First-principles data

Q: What does r²SCAN give for trirutile ZnTa$_2$O$_6$ (on the r2SCAN+rVV10 structure) (remark: of the electrons alone, at long wavelengths)?
A: The n is 2.26 and the n$_{max}$ − n$_{min}$ is 0.0793.

Q: What does LDA give for YCu2 in Imma?
A: The a-axis lattice constant is 4.169 angstrom, the b lattice parameter is 6.647 angstrom and the lattice parameter c is 7.138 angstrom.
As measured, it has a = 4.308, b = 6.891, c = 7.303 Å (diffraction, on the paper's own axes).

Task: estimate the HSE06+D3 result for Cs2CdSn3Se8 in P212121.
Answer: a-axis lattice constant 7.865 angstrom, b lattice parameter 12.387 angstrom and lattice parameter c 18.320 angstrom
Experiment gives it a = 7.934, b = 12.734, c = 18.539 Å (293 K, diffraction, on the paper's own axes).

Task: estimate the optB88-vdW result for η-AuSn$_4$ in Ccce, No. 68.
Answer: atomic volume 26.4 A^3/atom
In the lab, AuSn4 (Aea2) shows a volume of 24.84 Å³/atom (diffraction).

Q: What does r²SCAN give for GdCd4O(BO3)3 in Cm?
A: The computed energy gap is 2.57 eV.

Task: estimate the vdW-DF-cx result for AlB2-type VB$_2$.
Answer: rigidity modulus μ of the isotropic aggregate 248 GPa, isotropic modulus of elasticity E 580 GPa, Poisson's ratio of a randomly oriented polycrystal 0.168, elastic stiffness c11 691 GPa, elastic stiffness c12 122 GPa and elastic stiffness c13 130 GPa
As measured, VB2 (P6/mmm) has a Young's modulus of 510 GPa.

Task: estimate the MS2 result for alpha-NbO2 in I41/a.
Answer: a-axis lattice constant 13.707 angstrom and lattice parameter c 5.993 angstrom
Experimentally, NbO2 (I41/a) has a = 13.696, c = 5.981 Å (diffraction).

Task: estimate the OFR2 result for Na$_2$CdSnS$_4$ in C2, No. 5.
Answer: computed smallest valence-to-conduction band separation at the same k-point 2.06 eV

Task: estimate the rev-vdW-DF2 result for LiCrGe2O6 in P21/c.
Answer: spin moment per Cr atom 2.30 Bohr magnetons
When it is measured, the ordered moment is 2.33 μB (monoclinic pyroxene, low-temperature, powder, for Cr, neutron diffraction).

Q: What does HSE06+D3 give for NaGe$_3$P$_3$ in Pmc2$_1$, No. 26?
A: The computed smallest valence-to-conduction band separation at the same k-point is 2.01 eV.

Task: estimate the PBE result for LiN$_3$ in C2/m, No. 12.
Answer: heat of formation -0.10 eV/atom
In experiments on it, the formation enthalpy is 10.8 kJ/mol (298 K).

Task: estimate the PBEsol result for CePt2 in Fd-3m.
Answer: atomic volume 18.6 A^3/atom

Task: estimate the BLYP result for cassiterite (SnO$_2$).
Answer: rigidity modulus μ of the isotropic aggregate 81.6 GPa, isotropic modulus of elasticity E 208 GPa, Poisson's ratio of a randomly oriented polycrystal 0.276, elastic stiffness c11 194 GPa, elastic stiffness c12 122 GPa and elastic stiffness c13 113 GPa
Experimentally, it has a shear modulus of 101.8 GPa (cassiterite (rutile structure), 298 K, isotropic average), a Young's modulus of 262 GPa (single crystal, Voigt-Reuss-Hill average of ultrasonic elastic constants), a Poisson's ratio of 0.29 (298 K), a C11 of 261.7 GPa (single crystal), a C12 of 177.2 GPa (cassiterite (rutile structure), 298 K) and a C13 of 155.5 GPa (cassiterite (rutile structure), 298 K).

Q: What does vdW-DF3-opt2 give for Ni3Sn4 in C2/m?
A: The atomic volume is 17.9 A^3/atom.
Experimentally, it has a volume of 17.86 Å³/atom (diffraction).

Q: What does LAK give for Ba$_5$In$_4$Te$_4$S$_7$ in Imm2, No. 44?
A: The atomic volume is 33.7 A^3/atom.
Experiment gives Ba5In4Te4S7 (Imm2) a volume of 31.43 Å³/atom (293 K, diffraction).

Task: estimate the vdW-DF3-opt2 result for B11 TiAu.
Answer: a-axis lattice constant 3.325 angstrom and lattice parameter c 6.050 angstrom
Measurements on it find a = 3.33 Å (TiCu type (B11), room-temperature phase).